Computed values

Sb2STe2 (Cm), Br substituting for S (3-fold site), 1 in 6 / rev-vdW-DF2 (remark: doubtful) / total spin magnetic moment of the cell 0.309 μB / maximum site-projected spin moment 0.024 μB
rock-salt PbSe (Fm-3m, #225), Ta_Pb, 1 in 16 / r2SCAN meta-GGA (remark: doubtful: the moment doesn't fit the electron count, so bands are partly filled on this k-mesh) / total spin magnetic moment of the cell 2 μB / maximum site-projected spin moment 1.393 μB
AuBaScTe3 (P21/m, #11), (110)-oriented surface, 11.5 Å film / r²SCAN+SOC (remark: doubtful: it includes the strain energy of another functional's geometry) / surface energy γ 0.4 J m-2
WSSe (Pnnm), neutral S vacancy, 24-atom cell / HSE06+D3(BJ) / computed width of the largest electronic gap close to E_F 0.948 eV / computed ε(lowest unoccupied) − ε(highest occupied) 0.948 eV [lab value: WSSe (P3m1): optical gap 1.9 eV (film, 1 layer, 0 K, photoluminescence)]
IrSnZr (P-62c, #190), In_Sn, 1 in 12 / HSE06 hybrid DFT / substitutional energy 0.4 eV
Co3RhRu3 (R3m, #160), (11-20)-oriented surface, 3.9 Å film / vdW-DF2 / total magnetic moment per atom 0.7 μ_B/atom
Al3As2PS3Zn3 (Cm, #8) / DFT-LDA / harmonic mean of the directional hole effective masses 0.301 m0
ZnO (Pbca), neutral O vacancy, 32-atom cell, Zn-rich / PET-OMat-S (machine-learned potential) / E_f 0.9 eV
OSr2Te (Cmcm, #63), (110)-oriented surface, 4.1 Å film / HISS+SOC / computed E_g (direct) 2.718 eV
HfS4Sn (Pmc21, #26), 2D sheet, 1 layer / rVV10 (remark: doubtful: the gap is so narrow that the bands may be inverted) / harmonic mean of the directional hole effective masses 0.322 m0
B19 WIr (Pmma), (110) surface, 10.5 Å film / HSE06 hybrid DFT (remark: doubtful: it includes the strain energy of another functional's geometry) / surface energy γ 3.6 J m-2
MoNi4Pt (F-43m, #216), neutral Vac_Pt, 24-atom cell, from the pure elements / DFT (PBEsol) / E_f 3.1 eV
AgAl2SiSr (Imm2, #44), (010)-oriented surface, 6.6 Å film / HSE12s / D(E) averaged from about 0.2 eV below to about 0.2 eV above E_F 0.348 states/eV per atom
LaO8RbW2 (C2/m, #12), Cl_O (site 4 of 5), 1 in 16 / HSE06 hybrid DFT (remark: doubtful: two programs disagree under PBEsol) / maximum site-projected spin moment 0.394 μB
AgCuF6 (R-3, #148), Au_Cu, 1 in 4 / r²SCAN+rVV10 / computed width of the largest electronic gap close to E_F 0.218 eV / computed ε(lowest unoccupied) − ε(highest occupied) 0.000 eV
Al3Mn2Ni (P4/mmm, #123) / r2SCAN meta-GGA / D(E) averaged from about 0.2 eV below to about 0.2 eV above E_F 0.434 states/eV per atom / spin polarization near the Fermi level -13.32 % / maximum site-projected spin moment 2.907 μB
MoRu6Al5 (Immm), (001) surface, 12.7 Å film / DFT-LDA (remark: doubtful: it includes the strain energy of another functional's geometry) / surface energy γ 2.7 J m-2
Ag2Na2Se4Th (C2/m, #12), (001)-oriented surface, 6.9 Å film / HSE06 hybrid DFT / E_vac − E_VBM 4.3 eV
BaCaZnAs2 (Cmc21), (110) surface, 16.7 Å film / r2SCAN meta-GGA (remark: doubtful: it includes the strain energy of another functional's geometry) / surface energy γ 0.9 J m-2
Al4Ir3Ru3Ti2 (Imm2, #44), neutral Al_Ru (site 2 of 3), 24-atom cell / SCAN / D(E) averaged from about 0.4 eV below to about 0.4 eV above E_F 0.184 states/eV per atom
GeSi4 (I41/amd, #141) / LAK (remark: doubtful: it includes the strain energy of another functional's geometry) / formation energy 0.0 eV atom⁻¹
ScSnO2 (R-3m), (11-20) surface, 9.6 Å film / r2SCAN meta-GGA / D(E) averaged from about 0.2 eV below to about 0.2 eV above E_F 0.099 states/eV per atom
CuRb2S4V (Fddd, #70), (010)-oriented surface, 9.9 Å film / HSE06 hybrid DFT / EA 3.5 eV
Au6In2SbSn (Pmm2, #25) / PET-MAD-S 1.6 (machine-learned potential) / shear sound speed (polycrystalline) 1.148 km/s / Θ_D (elastic) 139.6 K
FeLiO6Pb2 (C2/c, #15), (001)-oriented surface, 8.5 Å film / PBEsol+DMFT (remark: not the ground state) / maximum long-time d-shell magnetic moment in the paramagnetic phase 3.789 μB / max. instantaneous d moment 3.914 μB
TeO3 (R-3c), Ti substituting for Te, 1 in 8 / DFT (PBEsol) / total spin magnetic moment of the cell 2 μB / maximum site-projected spin moment 0.178 μB
PtAu2 (P-3m1), (11-20) surface, 7.1 Å film / vdW-DF2 / D(E) averaged from about 0.2 eV below to about 0.2 eV above E_F 0.547 states/eV per atom
In4Mg9 (I4/m, #87), neutral Mg_In, 39-atom cell / DFT (PBEsol) / D(E) averaged from about 0.4 eV below to about 0.4 eV above E_F 0.394 states/eV per atom
N8Sc5Y3 (C2/m, #12), P_N (site 1 of 4), 1 in 16 / r²SCAN+D3(BJ)+SOC / substitutional energy 3.0 eV
Ag4Ba2InSn3 (P-4m2, #115), neutral Vac_Sn (5-fold site), 30-atom cell / optB88-vdW / D(E) averaged from about 0.4 eV below to about 0.4 eV above E_F 0.522 states/eV per atom
α-As2Te3 (C2/m, #12), S_As (3-fold site), 1 in 12 / LAK / computed ε(lowest unoccupied) − ε(highest occupied) 0.000 eV
Al6Ga10PS2Se13 (P3m1, #156), middle pair / DFT-LDA (remark: doubtful: it includes the strain energy of another functional's geometry) / pair interaction energy (negative = attractive) -0.498 eV